Calculated properties

NaSc5Ir4Au2 [P4/mmm] | DFT (PBEsol) | formation energy: -0.85 eV atom⁻¹
RhCuAl2 [Fm-3m], (211) surface | DFT (r2SCAN) | workfunction: 4.48 eV
NiGaSn [F-43m] | DFT (r2SCAN) | average volume per atom: 17.2 Å^3/atom
GeSi<sub>2</sub>Te<sub>4</sub>S<sub>2</sub> [I-42d] | DFT (r2SCAN) | calculated density: 4.27 g cm⁻³ | energy above the convex hull of competing phases: 56 meV/atom | E<sub>coh</sub> per atom: 3.37 eV atom⁻¹
KNa<sub>3</sub>Mg<sub>4</sub>H<sub>12</sub> [Im-3] | hybrid DFT (HSE06) | calculated band-gap energy: 4.24 eV
Cu<sub>8</sub>NiIn<sub>7</sub>Te<sub>16</sub> [P-4] | DFT (r2SCAN) | average volume per atom: 29.5 Å^3/atom
Ag<sub>16</sub>Cd<sub>8</sub>PtGe<sub>7</sub>S<sub>32</sub> [P1] | r2SCANh | formation energy: -0.44 eV atom⁻¹
Ca<sub>8</sub>Ni<sub>15</sub>O<sub>21</sub>(BO<sub>5</sub>)(O<sub>2</sub>)<sub>7</sub> [P1] | r2SCAN+U (remark: the magnetic order is undecided) | total magnetic moment per atom: 0.05 μB/atom
Sr5H2Si2O8 [P21/c], (100) surface | DFT (r2SCAN) | γ<sub>surf</sub>: 0.78 J m⁻²
CuAu-ordered InAlAs2 [P-4m2], (112) surface | RPBE | energy of hydrogen adsorption with the revised Perdew–Burke–Ernzerhof (RPBE) functional: 0.67 eV
InF3 [R-3c], (11-20) surface | DFT (r2SCAN) | γ<sub>surf</sub>: 0.85 J m⁻²
V<sub>6</sub>CN [P1] | DFT (r2SCAN) | average volume per atom: 11.4 Å^3/atom
Cs<sub>4</sub>Li<sub>4</sub>Cu<sub>2</sub>Ga<sub>2</sub>Se<sub>5</sub>S<sub>3</sub>(001) surface [P2] | DFT (r2SCAN) (remark: may be polar) | γ<sub>surf</sub>: 0.85 J m⁻²
ZrGe<sub>8</sub>Si<sub>3</sub>Se<sub>24</sub> [P1] | r2SCAN+rVV10 | calculated density: 4.52 g cm⁻³ | energy above the convex hull of competing phases: 42 meV/atom | E<sub>coh</sub> per atom: 3.69 eV atom⁻¹
NiMoO<sub>4</sub> [Cmcm] | r2SCAN+U+rVV10 | bulk modulus: 79 GPa
HfPt<sub>5</sub>Zn<sub>2</sub> [I4/mmm] | DFT (r2SCAN) | rigidity modulus: 86 GPa | Young's modulus E: 228 GPa
Ca3AlGe2 [Pnma] | DFT (r2SCAN) | bulk modulus: 42 GPa
GaPaSe<sub>4</sub> [P4/nbm] | DFT (r2SCAN) | total magnetic moment per atom: 0.00 μB/atom
HgAu<sub>2</sub>SiTe<sub>4</sub> [P-4] | r2SCAN+rVV10 | bulk modulus: 29 GPa
NaNi<sub>2</sub>Pt<sub>4</sub>Au<sub>3</sub> [R-3m] | DFT (r2SCAN) | total magnetic moment per atom: 0.00 μB/atom
LiAsTeO<sub>6</sub> [P-31c] | DFT (r2SCAN) | calculated density: 5.05 g cm⁻³ | energy above the convex hull of competing phases: -7 meV/atom | E<sub>coh</sub> per atom: 4.01 eV atom⁻¹
Gd15CuO24 [R-3] | DFT (r2SCAN) | total magnetic moment per atom: 0.00 μB/atom
cubic SrTiO<sub>3</sub> [Pm-3m] | DD-r2SCANH with spin-orbit coupling | energy by which the lowest direct gap exceeds the band gap with the DD-r2SCANH functional: 0.35 eV
LaScSiS [Cmcm] | DFT (r2SCAN) | total magnetic moment per atom: 0.00 μB/atom
half-Heusler FeZrTe | r2SCAN+rVV10 | calculated band-gap energy: 1.36 eV
alpha-Cr, treated as non-magnetic | DFT (r2SCAN) | average volume per atom: 11.3 Å^3/atom [measured: Cr (Im-3m): volume 11.99 Å³/atom (diffraction)]
NaMoAs [P21/m] | hybrid DFT (HSE06) | calculated band-gap energy: 0.00 eV
Na4HgTe2 [P4/mmm] | r2SCAN+rVV10 | average volume per atom: 29.1 Å^3/atom
Zn<sub>7</sub>Si<sub>3</sub>O<sub>12</sub>Te [P-43n] | DFT (r2SCAN) | rigidity modulus: 37 GPa | Young's modulus E: 100 GPa
Ho2PdSn6 [Cmmm] | DFT (r2SCAN) | calculated density: 8.59 g cm⁻³ | energy above the convex hull of competing phases: -1 meV/atom | N(E<sub>F</sub>): 0.30 per eV per atom
W<sub>5</sub>Mo<sub>4</sub>S<sub>30</sub> [P3] | HSE06+D3 | calculated band-gap energy: 2.28 eV
AsO [P3m1] | DFT (r2SCAN) | total magnetic moment per atom: 0.00 μB/atom